DFT results

α-Ga2O3 (space group R-3c), +2.4% uniaxial strain along [11-20], other dimensions held
functional: vdW-DF-cx
effective mass of electrons: 0.21 m0
experiment: Ga2O3 (alpha (corundum, rhombohedral), R-3c): electron mass 0.316 m_e (film, along c, infrared ellipsometry)

PbSO4 (lead sulfate) (space group Pmn2_1, orthorhombic)
functional: PBE
effective mass of electrons: 0.80 m0

rock salt calcium telluride
functional: r2SCAN
effective mass of electrons: 0.36 m0

ilmenite-type MnNiO3 (space group R-3, rhombohedral), -1.6% equibiaxial strain in (11-20)
functional: PBEsol
effective mass of electrons: 2.65 m0

strontium hafnium titanium oxide Sr2HfTiO6 (space group P4/mmm, tetragonal), +4.5% equibiaxial strain in (110)
functional: PBEsol
effective mass of electrons: 0.71 m0

Cd3SeTe2 (space group Imm2), +1.5% biaxial strain in the (010) plane
functional: PBEsol
effective mass of electrons: 0.05 m0

GeBi2Te4 (space group R-3m, rhombohedral)
functional: rev-vdW-DF2
effective mass of electrons: 0.12 m0

TiO2 (titanium dioxide) (space group P3_121, trigonal)
functional: r2SCAN
effective mass of electrons: 1.21 m0
experiment: TiO2 (anatase, I41/amd): electron mass 1 m_e (smallest effective mass, slightly oxygen-deficient)

Pb3ZrHfSnO9 (space group Pm, monoclinic)
functional: revPBE
remark: doubtful
effective mass of electrons: 0.39 m0

h-boron nitride
functional: optB88-vdW
effective mass of electrons: 0.52 m0

aluminum scandium oxide AlScO3 (space group P3m1, trigonal)
functional: PBEsol
effective mass of electrons: 0.45 m0

Al2SbAs (space group P-4m2, tetragonal)
functional: PBEsol
effective mass of electrons: 0.13 m0